First-principles data

| Crystal | Symmetry | Case | measured | Method | Remark | V/N [Å³ per atom] |
|---|---|---|---|---|---|---|
| NbTiSr2O6 | P4/mmm | - | - | r2SCAN meta-GGA | - | 13 |
| NbTaLi2O6 | R-3 | under uniaxial strain of -0.75% in the [0001] direction | - | DFT (PBE) | - | 11 |
| Ag5In3S4 | Cm | P = 1 GPa | - | PET-MAD-S 1.6 (machine-learned potential) | doubtful: it relaxed to a cell whose proportions differ from the given one's by over 8% | 25 |
| GeSiO4 | Imm2 | P = 7.5 GPa | - | DFT (PBEsol) | - | 15 |
| cubic perovskite BaCrO3 | Pm-3m | - | - | PET-OMat-S (machine-learned potential) | not the ground state | 13 |
| Y2NiSi3 | P-6m2 | - | - | DFT (PBEsol) | - | 18 |
| GaAlSb2 | P3m1 | -1% biaxial strain in the (10-10) plane | - | DFT (PBEsol) | - | 28 |
| AlIn2ScO6 | Cm | -2% (010) biaxial strain | - | DFT-LDA | - | 11 |
| Bi6PbTe10 | R-3m | - | volume = 33.75 Å³/atom (diffraction) | GFN1-xTB (tight binding) | - | 30 |
| Al4NiPt3 | R3 | +1% (0001) biaxial strain | - | DFT-LDA | - | 14 |
| theta-Al2O3 | - | - | volume = 9.37 Å³/atom (diffraction) | rigid-ion Morse (force field) | - | 9 |
| Co9ErSi4 | I4/mcm | - | - | DFT (PBE) | - | 12 |
| BiCa2ScO6 | P4/mmm | - | - | RPBE | - | 15 |
| Co2Mg9Ca | P6/mmm | - | - | DFT (PBEsol) | - | 22 |
| Ba2SbTaO6 | Fm-3m | - | - | SevenNet-l3i5 (machine-learned potential) | - | 16 |
| Ti3Nb2N5 | I4/mmm | under uniaxial strain of +1% in the [100] direction | - | DFT-LDA | - | 10 |